Ba2Bi2O5 [P2_1/c] | vdW-DF3-opt1 | atomic volume 18 A^3/atom
Gd2S3-type Y2O3 [Pnma] | DFT (PBEsol) | atomic volume 13 A^3/atom; vs measured: Y2O3 (Ia-3): volume 14.87 Å³/atom (diffraction)
KTlCu4Nb2S8 [Pm], ε_biax = -2% in the (100) plane | r2SCAN meta-GGA | atomic volume 23 A^3/atom
MgCa4O5 [I4/m] | DFT (PBEsol) | atomic volume 13 A^3/atom
Na4SiCN4 [C2/m] | r2SCAN meta-GGA | atomic volume 14 A^3/atom
RbYLuF7 [Amm2] | r2SCAN meta-GGA | atomic volume 17 A^3/atom
VMoN [P4/nmm] | SG4 | atomic volume 11 A^3/atom
BaSrMg4Au2Ag2 [Amm2] | MACE-MPA-0 (machine-learned potential) | atomic volume 26 A^3/atom
orthorhombic tridymite (silica) [C222_1], uniaxial [001] strain of -1% | r2SCAN meta-GGA | atomic volume 15 A^3/atom; vs measured: unstrained SiO2 (C2221): volume 15.08 Å³/atom (diffraction)
ReNi8 [I4/mmm] | HSE06 hybrid DFT | atomic volume 11 A^3/atom
ordered BaS0.5Se0.5 [R-3m] | r2SCAN meta-GGA | atomic volume 35 A^3/atom
MgZn5Se6 [P3m1] | DFT-LDA | atomic volume 22 A^3/atom
ordered W0.5Mo0.5Si [P4mm] | LAK | atomic volume 14 A^3/atom
CsKPH [P3m1] | r2SCAN meta-GGA | atomic volume 32 A^3/atom
rhombohedral sodium azide, initial space group R3m | WC | atomic volume 15 A^3/atom
GaSbNP [P3m1] | DFT (PBEsol) | atomic volume 19 A^3/atom